Experimentally, LiZnP (F-43m) has a band gap of 2.04 eV (half-Heusler).
Task: estimate the HSE06@PBE result for half-Heusler LiZnP.
Answer: calculated band gap 1.93 eV

Q: What does PBE give for CrMoO6 (Amm2) (at a pressure of 6 GPa) (remark: doubtful)?
A: The hole effective mass m_h* harmonically averaged over directions is 1.476 m_e.

Q: What does PBE give for Li3Cr2Zn3 (P4mm) (+1.5% biaxial (001) strain at constant perpendicular cell length)?
A: The net magnetization is 0.96 μB per atom.

Task: estimate the r2SCAN result for Li2LaAl (Fm-3m).
Answer: density of states within about 0.2 eV of the Fermi energy 0.280 states/eV per atom

Q: What does MACE-MPA-0 (machine-learned potential) give for MnFeNiO4 (Imma) (+1.6% uniaxial strain along [100])?
A: The atomic volume is 11.1 A^3/atom.

Q: What does vdW-DF2 give for MgCdSe2 (P3m1)?
A: The C33 is 71.12 GPa and the C44 is 13.62 GPa.

In experiments on unstrained TiO2 (rutile, P42/mnm), the band gap is 3.03 eV (bulk).
Q: What does HSE06 give for rutile TiO2 (-1.5% equibiaxial strain in (100))?
A: The calculated band gap is 3.42 eV.

Task: estimate the PBEsol result for Mg4Zn3O7 (R-3m).
Answer: hole effective mass m_h* harmonically averaged over directions 1.232 m_e

Q: What does vdW-DF-cx give for In2SeS (P-6m2) (+3% biaxial strain in the (0001) plane)?
A: The softest optical mode frequency at q = 0 (negative if unstable) is 24.44 cm-1.

Task: estimate the RPBE result for a two-dimensional (2D) nanosheet of CaCdCl4.
Answer: E_vac − E_CBM 4.04 eV

Q: What does PBE give for Sc5AlN6 (C2/m) (+3% biaxial (001) strain at constant perpendicular cell length)?
A: The ⟨d_NN⟩ is 2.240 Å, the minimum first-shell coordination distance d_min of Al is 2.206 Å and the longest Al–neighbour distance in the first coordination sphere is 2.239 Å.

Task: estimate the LDA result for CuSn2ZnO4 (P4mm).
Answer: density of states within about 0.2 eV of the Fermi energy 0.270 states/eV per atom

Task: estimate the PBE result for SnSi2Ge3 (Imm2) (-1.2% biaxial strain in the (001) plane).
Answer: atomic volume 24.0 A^3/atom

Q: What does PBEsol give for WAl3 (I4/mmm) (remark: without LO-TO splitting)?
A: The highest Γ-point phonon frequency is 374 cm-1.

Q: What does Tersoff (force field) give for Ge3Si5 (Pmm2) (+3% biaxial strain in the (001) plane)?
A: The strain energy is 16.76 meV atom⁻¹ and the average in-plane stress (tensile positive) is 4.142 GPa.

Q: What does PBE give for ScInN2 (Pmmn)?
A: The softest optical mode frequency at q = 0 (negative if unstable) is 106.7 cm-1, the mean clamped-ion dielectric constant is 9.441 and the zero-frequency electronic refractive index (directional average) is 3.073.

Task: estimate the PBE+D3(BJ) result for demicheleite-(Br) (BiSBr) (-1.5% equibiaxial strain in (100)).
Answer: hole effective mass m_h* harmonically averaged over directions 0.811 m_e, strain energy 2.455 meV atom⁻¹ and average in-plane stress (tensile positive) -0.971 GPa

Task: estimate the MACE-MPA-0 (machine-learned potential) result for CaSrSn2O6 (P4/mmm) (at 1.5 GPa).
Answer: atomic volume 13.5 A^3/atom

Q: What does optB88-vdW give for SiGe (P6_3/mmc)?
A: The atomic volume is 18.7 A^3/atom.

Q: What does PBE give for VNbO4 (Pmmm) (ferromagnetic (001) sheets with alternating magnetization)?
A: The atomic volume is 11.2 A^3/atom.

When LaTl3 (Pm-3m) is measured, a = 4.799 Å (experimental value quoted from Havinga et al. 1970).
Task: estimate the PBEsol result for AuCu3-type LaTl3.
Answer: crystal density 11.34 g/cm3, ⟨d_NN⟩ 3.389 Å, unit-cell parameter a 4.793 Å and avg. NN distance at the Tl site (12 neighbors) 3.389 Å

Q: What does PW91 give for HgMg2SeTe2 (P3m1) (+1.2% equibiaxial strain in (0001))?
A: The calculated band gap is 0.42 eV.

Q: What does PBEsol give for PdNiSi2 (Pmn21)?
A: The enthalpy of formation is -0.56 eV/atom.

Task: estimate the LDA result for PdPt2NiSi4 (Pm) (at 4 GPa).
Answer: density of states within about 0.2 eV of the Fermi energy 0.259 states/eV per atom

In experiments on CdS (P63mc), the bulk modulus is 62.7 GPa (greenockite, single crystal, 298 K, adiabatic).
Task: estimate the AM05 result for wurtzite CdS (P6_3mc).
Answer: bulk elastic modulus 59 GPa

Q: What does PBE give for ZnHgSTe (R3m)?
A: The softest optical mode frequency at q = 0 (negative if unstable) is 29.19 cm-1.

Q: What does PET-MAD-S 1.6 (machine-learned potential) give for Al3PAs2 (Imm2)?
A: The Hill-averaged shear modulus G_H is 42.32 GPa, the Young's modulus (Voigt–Reuss–Hill average) is 106.0 GPa, the VRH Poisson's ratio is 0.252, the hardness (Vickers, empirical estimate) is 6.390 GPa, the polycrystalline longitudinal sound velocity is 6.239 km/s and the transverse elastic wave velocity in the polycrystal is 3.593 km/s.

Measurements on unstrained Co (P63/mmc) find a band gap of 0 eV (a metal, no gap).
Q: What does r2SCAN give for hcp Co (P6_3/mmc) (-1.5% equibiaxial strain in (0001))?
A: The calculated band gap is 0.00 eV.

Task: estimate the LDA result for Mg2SiGeO6 (Cm) (applied [010]–[100] shear of +1.12%) (remark: doubtful).
Answer: hole effective mass m_h* harmonically averaged over directions 5.715 m_e

Q: What does PBEsol give for Ta5Pt3Si8 (Pm) (+2.25% biaxial strain in the (001) plane)?
A: The atomic volume is 15.2 A^3/atom.

Q: What does PBE give for Pt6TeSe5 (R32)?
A: The crystal density is 11.77 g/cm3, the ⟨d_NN⟩ is 2.593 Å, the unit-cell parameter a is 7.048 Å, the c lattice constant is 16.66 Å and the avg. NN distance at the Pt site (8 neighbors) is 2.755 Å.

Task: estimate the PET-OMat-S (machine-learned potential) result for TaMnNiAl (F-43m).
Answer: softest optical mode frequency at q = 0 (negative if unstable) 189.6 cm-1